DFT results

| formula | symmetry | system | theory | volume [Å³/atom] | lab value |
|---|---|---|---|---|---|
| Pd₂Pt₈WCr | No. 69 | - | GGA-PBEsol | 15 | - |
| CoPt3 | C2/m | +2.4% biaxial strain in the (001) plane | PET-OMat-S (machine-learned potential) | 15 | unstrained CoPt3 (Pm-3m): volume = 14.06 Å³/atom (diffraction) |